Computed values

According to MS0, the (110) facet of monoclinic PbSbO$_2$I (space group P2$_1$/m) (11.0-Å-thick slab) has an electron affinity χ of 3.44 eV.
According to optPBE-vdW, monoclinic Sn$_2$Ge$_3$ (space group C2/c) has a N(E) within ~0.4 eV of E$_F$ of 0.113 states/eV per atom.
At the r2SCAN+rVV10 level, orthorhombic CoNi$_5$Si$_6$ (space group Pmm2) shows a N(E) within ~0.4 eV of E$_F$ of 0.259 states/eV per atom.
At the PBEsol level, tetragonal Ru$_2$Ni$_7$PtPd$_2$ (space group I4mm) shows a magnetic moment of 0.23 μB per atom.
As measured, Gd2Sn2O7 (Fd-3m) has an ordered moment of 6 μB (pyrochlore, for Gd, 0.1 K, powder neutron diffraction). At the SCAN+rVV10 level, pyrochlore Gd$_2$Sn$_2$O$_7$ shows a maximum spin magnetic moment on a single atom of 6.831 Bohr magnetons.
At the PBEsol level, the (100) facet of tetragonal FePtCu$_2$ (space group I$\bar{4}$m2) (3.7-Å-thick slab) shows a vacuum work function of 4.91 eV.
According to r2SCAN, the (11-20) surface of Ru5Co3 (space group P3m1) (4.0 Å film) has a N(E) within ~0.2 eV of E$_F$ of 1.034 states/eV per atom, a near-E$_F$ spin polarization of -12.42 % and a maximum spin magnetic moment on a single atom of 2.180 Bohr magnetons.
According to r2SCAN+rVV10, Pd substituting for Ge in GeSe2 (space group I-42d) (1 in 16) has a total spin moment m$_s$ of the cell of 2 Bohr magnetons and a maximum spin magnetic moment on a single atom of 0.471 Bohr magnetons.
At the AM05 level, rhenium on the zinc site (Re$_{Zn}$) in beta-ZnMoO$_4$ (1 of 4 replaced) (remark: doubtful: differences from other cells or methods may come from unequal k-meshes, smearings or other settings) shows a maximum spin magnetic moment on a single atom of 0.842 Bohr magnetons.
At the SevenNet-l3i5 (machine-learned potential) level, titanium on the scandium site (Ti$_{Sc}$) (site 1 of 2) in monoclinic Sc$_2$Se$_3$ (space group C2/c) (1 of 12 replaced) shows a substitution energy E$_{sub}$ of 1.58 eV.
At the r2SCAN level, the (001) facet of orthorhombic TiV$_5$W$_6$ (space group Immm) (13.0-Å-thick slab) shows a N(E) within ~0.2 eV of E$_F$ of 0.982 states/eV per atom.
At the PBEsol level, monoclinic MgIrP (space group P2$_1$/c) shows a bulk modulus K of 123 GPa.
According to r2SCAN, a neutral Hf vacancy in ScHfN (space group P3m1) (27-atom cell, from the pure elements) has an E$_{form}$ of 3.26 eV.
In experiments on YbPb (P4/mmm), the formation enthalpy is -116.9 kJ/mol, or -0.6058 eV/atom (298 K, Knudsen effusion mass spectrometry). At the r2SCAN+SOC level, YbPb (space group P4/mmm) (remark: doubtful: it includes the strain energy of another functional's geometry) shows a formation energy per atom of -0.66 eV/atom.
According to r2SCAN, platinum on the nickel site (Pt$_{Ni}$) in rhombohedral PdNi$_2$Ge$_4$ (space group R$\bar{3}$m) (1 of 8 replaced) has a N(E) within ~0.4 eV of E$_F$ of 0.334 states/eV per atom.
At the HSE06 level, a neutral iron antisite on the platinum site (Fe$_{Pt}$) (next to 6 Fe and 6 Ni) in orthorhombic Fe$_4$Pt$_3$Ni$_5$ (space group Amm2) (simulation box of 24 atoms) shows a N(E) within ~0.4 eV of E$_F$ of 0.229 states/eV per atom, a near-E$_F$ spin polarization of -30.68 %, a total spin moment m$_s$ of the cell of 39.67 Bohr magnetons and a maximum spin magnetic moment on a single atom of 3.540 Bohr magnetons.